{"formula": "sodium β-alumina (NaAl₁₁O₁₇)", "xc": "vdW-DF-cx", "shear modulus of a randomly oriented polycrystal [GPa]": 70.2, "tensile modulus (isotropic) [GPa]": 183, "aggregate Poisson's ratio": 0.304, "elastic constant C11 [GPa]": 324, "elastic constant C12 [GPa]": 126, "elastic constant C13 [GPa]": 67.2, "lab value": "Young's modulus = 210 GPa (β-Al2O3), Poisson's ratio = 0.25 (β-Al2O3), C11 = 338 GPa (beta alumina, single crystal, inelastic neutron scattering), C12 = 136 GPa (beta alumina, single crystal, optical interferometry)"}
{"formula": "NaOsO₃", "sg": "Pnma", "xc": "r2SCAN+D3", "shear modulus of a randomly oriented polycrystal [GPa]": 100, "tensile modulus (isotropic) [GPa]": 251, "aggregate Poisson's ratio": 0.254, "elastic constant C11 [GPa]": 306, "elastic constant C12 [GPa]": 75.7, "elastic constant C13 [GPa]": 155}
{"formula": "rock-salt zirconium carbide", "xc": "B3LYP", "shear modulus of a randomly oriented polycrystal [GPa]": 171, "tensile modulus (isotropic) [GPa]": 409, "aggregate Poisson's ratio": 0.195, "elastic constant C11 [GPa]": 451, "elastic constant C12 [GPa]": 110, "elastic constant C13 [GPa]": 110, "lab value": "shear modulus = 166 GPa (isotropic average), Young's modulus = 402 GPa (nanoindentation), Poisson's ratio = 0.2 (single crystal, 298 K), C11 = 472 GPa (single crystal, 298 K, carbon-deficient, ZrC0.89 to ZrC0.94), C12 = 100 GPa (roughly, at room temperature, from phonon dispersion curves)"}
{"formula": "Ta₄AlC₃", "sg": "P6₃/mmc", "xc": "vdW-DF2", "shear modulus of a randomly oriented polycrystal [GPa]": 123, "tensile modulus (isotropic) [GPa]": 310, "aggregate Poisson's ratio": 0.257, "elastic constant C11 [GPa]": 400, "elastic constant C12 [GPa]": 121, "elastic constant C13 [GPa]": 126, "lab value": "shear modulus = 132 GPa, Young's modulus = 324 GPa (β, 413 MAX phase), Poisson's ratio = 0.23 (β)"}
{"formula": "rock-salt tin(II) telluride", "sg": "Fm3̄m", "xc": "RPBE", "shear modulus of a randomly oriented polycrystal [GPa]": 25.8, "tensile modulus (isotropic) [GPa]": 62.4, "aggregate Poisson's ratio": 0.211, "elastic constant C11 [GPa]": 101, "elastic constant C12 [GPa]": 3.4, "elastic constant C13 [GPa]": 3.4, "lab value": "shear modulus = 20.8 GPa (isotropic average of measured elastic constants), Young's modulus = 51.2 GPa (ultrasonic pulse echo), Poisson's ratio = 0.3 (ultrasonic pulse echo), C11 = 112.5 GPa (298 K), C12 = 7.5 GPa (298 K)"}
{"formula": "bixbyite In2O3", "sg": "Ia-3", "xc": "rev-vdW-DF2", "shear modulus of a randomly oriented polycrystal [GPa]": 57.9, "tensile modulus (isotropic) [GPa]": 154, "aggregate Poisson's ratio": 0.330, "elastic constant C11 [GPa]": 228, "elastic constant C12 [GPa]": 113, "elastic constant C13 [GPa]": 113, "lab value": "In2O3 (phase not stated): Young's modulus = 160.03 GPa (film, 298 K, crystallised by plasma bombardment at -800 V bias, on glass, 30 nm indentation depth, nanoindentation)"}
{"formula": "zinc-blende AlAs", "sg": "F-43m", "xc": "vdW-DF-cx", "shear modulus of a randomly oriented polycrystal [GPa]": 40.1, "tensile modulus (isotropic) [GPa]": 101, "aggregate Poisson's ratio": 0.262, "elastic constant C11 [GPa]": 107, "elastic constant C12 [GPa]": 53.1, "elastic constant C13 [GPa]": 53.1, "lab value": "shear modulus = 44 GPa, Young's modulus = 116 GPa, Poisson's ratio = 0.3 (zincblende), C11 = 119.3 GPa (zinc blende, 300 K), C12 = 57.2 GPa (zinc blende, 300 K)"}
{"formula": "Cs2KMnF6", "sg": "Fm-3m", "xc": "r2SCAN+rVV10", "shear modulus of a randomly oriented polycrystal [GPa]": 20.2, "tensile modulus (isotropic) [GPa]": 52.5, "aggregate Poisson's ratio": 0.298}